First-principles data

Ti [P6/mmm], +1.5% uniaxial strain along [0001] / DFT-LDA / volume 16.1 Å³ per atom; vs measured: unstrained Ti (P63/mmc): volume 17.64 Å³/atom (diffraction)
Mg₃ScGaO₆ [#160] / DFT (PBEsol) / volume 11.5 Å³ per atom
In₄AlN₅ [#119] / DFT (r2SCAN) / lowest optical phonon at the zone centre (negative if imaginary) 84.11 cm⁻¹
Mg₃HgSe₂Te₂ [#156] / DFT (r2SCAN) (remark: without LO-TO splitting) / highest zone-center phonon 301 cm⁻¹
KLaO₂ [#194] / DFT (PBEsol) / shear modulus (Hill average) 33.23 GPa / Young's modulus (Hill average) 86.17 GPa / elastic constant C11 164.2 GPa / elastic constant C12 60.60 GPa / elastic constant C13 28.29 GPa
AgIn3As2Se2 [P-4m2] / DFT (PBEsol) (remark: without LO-TO splitting) / highest zone-center phonon 219 cm⁻¹
Hf₂SnS₂Se₄ [#156], ε_biax = -1.5% in the (0001) plane / rVV10 (remark: without LO-TO splitting) / highest zone-center phonon 316 cm⁻¹
BaPdLi₂ [#166] / DFT (PBEsol) / volume 24.2 Å³ per atom